Ir-site Au in IrCo5Ni intermetallic [No. 107] (sublattice concentration 1/5) was studied in r2SCAN, where its substitution energy equals 0.58 eV.
W5Mo7 intermetallic [No. 12] was studied in EAM (force field), where its lowest optical phonon at the zone centre (negative if imaginary) equals 96.89 cm⁻¹.
tetragonal cerium niobate was studied in HSE06, where its net magnetic moment equals 0.17 μB per atom.
TiVMo6 intermetallic [No. 123] was studied in PBEsol, where its density of states within about 0.4 eV of the Fermi level equals 0.639 states/eV per atom.
A neutral Ag-on-Al antisite defect (site 1 of 3) in AgCu4Al3 intermetallic [No. 51] (32-atom supercell, elemental reference states) was studied in r2SCAN, where its formation energy equals 0.68 eV.
Within r2SCAN, the (1 0 0) facet of Ta6Nb intermetallic [No. 12] (5.1 Å thick layer) is found to have a density of states within about 0.2 eV of the Fermi level of 1.109 states/eV per atom.
Within PBEsol, RuRhCoAl3 [P3m1] is found to have a density of states within about 0.2 eV of the Fermi level of 0.244 states/eV per atom, a shear modulus (Hill average) of 124.6 GPa, a Young's modulus (Hill average) of 311.9 GPa, an elastic constant C11 of 377.9 GPa, an elastic constant C12 of 125.6 GPa and an elastic constant C13 of 121.0 GPa.
Within r2SCAN+SOC, the (10-10) facet of Hf6GaBi2 intermetallic [No. 189] (19.7 Å thick layer) (remark: doubtful: it includes the strain energy of another functional's geometry) is found to have a surface energy of 1.42 J/m².
A neutral Ta vacancy in TaW5Mo2 [Pbam] (32-atom cell) was studied in HISS, where its density of states within about 0.4 eV of the Fermi level equals 0.405 states/eV per atom.
Within LDA, ordered CoGe0.2Si0.8 [No. 83] (remark: doubtful: it includes the strain energy of another functional's geometry) is found to have a formation energy of -0.47 eV per atom.
Within r2SCAN+D3(BJ)-ATM, the (100) surface of Ti8In [I4/mmm] (4.4 Å film) is found to have a density of states within about 0.2 eV of the Fermi level of 1.612 states/eV per atom.
N2SiTi3 [No. 194] was studied in MS-PBEl, where its density of states within about 0.4 eV of the Fermi level equals 0.374 states/eV per atom.
Within LDA, the (1 1 0) facet of magnesium zinc oxide (Mg2ZnO3) [No. 36] (9.8 Å thick layer) is found to have a surface energy of 1.59 J/m².
Within optB88-vdW+U, Al substituting for Mg (site 3 of 3) in Mg3ZnO4 [C2/m] (1 in 12) is found to have a computed widest gap near the Fermi level of 2.836 eV and a computed gap between filled and empty levels of 0.000 eV.
Fe2CoPt2Ni intermetallic [No. 99] was studied in PBEsol, where its lowest optical phonon at the zone centre (negative if imaginary) equals 68.29 cm⁻¹.
Within HSE06, Heusler AlCo2Ta is found to have a net spin moment of the cell of 16 μB and a largest spin moment on one atom of 1.365 μB. When it is measured, the ordered moment is 0.75 μB (for Co).
Within r2SCAN, the (0 0 1) facet of InSn3Bi intermetallic [No. 11] (8.7 Å thick layer) is found to have a work function of 4.24 eV.
A neutral Si vacancy in ordered Si0.5Ge0.5 [No. 156] (Si-rich environment, 36 atoms per supercell) was studied in PBEsol, where its formation energy equals 2.51 eV.
Within PBEsol, NaLi3H12Si8O24 [P1] (remark: doubtful: the cell isn't fully relaxed) is found to have a mean electronic relative permittivity of 2.470 and a long-wavelength refractive index (mean over directions) of 1.572.
CCaNNi [No. 129] was studied in PBEsol+DMFT, where its largest lasting moment of a d shell in the paramagnet equals 0.026 μB, its largest instantaneous moment of a d shell equals 0.829 μB and its mass enhancement of the quasiparticles equals 1.043.
Within r2SCAN, LaNi3Zn2 [Cmcm] is found to have a lattice constant a of 9.472 Å, a lattice constant b of 8.117 Å, a lattice constant c of 4.995 Å, a density of 7.710 g/cm³, a mean distance to the nearest neighbour of 2.512 Å and a shortest distance between two atoms of 2.424 Å.
Zr-site Bi (8-fold site) in Mn5Si3-type Si3Zr5 [No. 193] (3.33% Bi doping) was studied in PBEsol, where its density of states within about 0.4 eV of the Fermi level equals 0.566 states/eV per atom.
Within PBEsol, the (10-11) facet of MoNi2 intermetallic [No. 191] (10.2 Å thick layer) is found to have a density of states within about 0.2 eV of the Fermi level of 1.009 states/eV per atom.
The (010) surface of Ta3W2Mo [Cmmm] (20.3 Å film) was studied in r2SCAN+SOC, where its work function equals 4.77 eV.